O3SrZr [P4mm, No. 99] | DFT (PBEsol) | total (electronic + ionic) dielectric constant 75.0; vs measured: O3SrZr (perovskite, Pnma): static permittivity 30 (ceramic)
ordered In0.5Ga0.5Se0.5Te0.5 [R3m, No. 160] | LDA (VWN) | theoretical bandgap 0.22 eV
ordered Sn0.5Ge0.5Se1.25S0.75, 2D slab, ε_biax = -2.4% in plane | GLLB-SC | hole effective mass (harmonic mean over directions) 0.368 m0
AuCu9Ga2 [P3m1, No. 156], (0001)-plane biaxial strain: +0.8% | DFT (PBE) | strain-induced change in total energy 0.807 meV/atom | average in-plane stress (tensile positive) 1.434 GPa
Hg4S3Te [I-42m], I-42m order | DFT (PBEsol) | ΔE vs. P-4m2 order -1.525 meV/atom
NNi4 [P-43m, No. 215] | DFT (PBE) | density of electronic states g(E) within roughly 0.2 eV on either side of the Fermi level 0.890 states/eV per atom
MnB2VO6 [R-3], +1.12% shear strain between [11-20] and [1-100] | DFT (PBEsol) | theoretical bandgap 0.00 eV
TiSiO4 [P2], -3.6% uniaxial strain along [010], other dimensions held | DFT (r2SCAN) (remark: doubtful) | effective mass of electrons 1.85 m0
ordered W0.5Mo0.5S2, 2D slab, ε_biax = +0.5% in plane | DFT (PBE) | wavenumber of the lowest-lying optical phonon at the Brillouin zone centre (negative if imaginary) 139.7 cm^-1
CoRu [Pm-3m, No. 221] | MACE-MPA-0 (machine-learned potential) (remark: without LO-TO splitting) | highest Γ-point phonon frequency 178 cm^-1
Al4In2N5Sb [P3m1, No. 156], at 3 GPa | DFT-LDA | density of electronic states g(E) within roughly 0.4 eV on either side of the Fermi level 0.114 states/eV per atom
CeCuGeH [P-3m1, No. 164] | DFT (PBE) | stiffness matrix element C33 116.7 GPa | stiffness matrix element C44 69.33 GPa | Poisson's ratio νH in the Hill approximation 0.220 | polycrystalline longitudinal sound velocity 4.825 km/s | shear sound speed (polycrystalline) 2.892 km/s | Debye temperature (elastic) 380.5 K
ordered Na0.5Li0.5O [P63/mmc, No. 194] | DFT (r2SCAN) | volumetric mass density 2.497 g/cm^3 | average nearest-neighbour interatomic distance 1.913 angstrom | lattice constant a 3.557 angstrom | lattice parameter c 7.516 angstrom | average first-shell bond length around the O site 1.564 angstrom
CoFeNiPd [Pmmm, No. 47] | RPBE | net magnetic moment μ 1.39 μB per atom; vs measured: Fe0.25Co0.25Ni0.25Pd0.25 (alloy, Fm-3m): saturation moment per atom 1.478 μB (magnetization isotherm at 50 K)
Tl2SbBi [P-4m2] | SevenNet-l3i5 (machine-learned potential) | wavenumber of the lowest-lying optical phonon at the Brillouin zone centre (negative if imaginary) 15.04 cm^-1
ordered In0.5Al1.5O3 [Cm, No. 8] | RPBE | effective mass of electrons 0.35 m0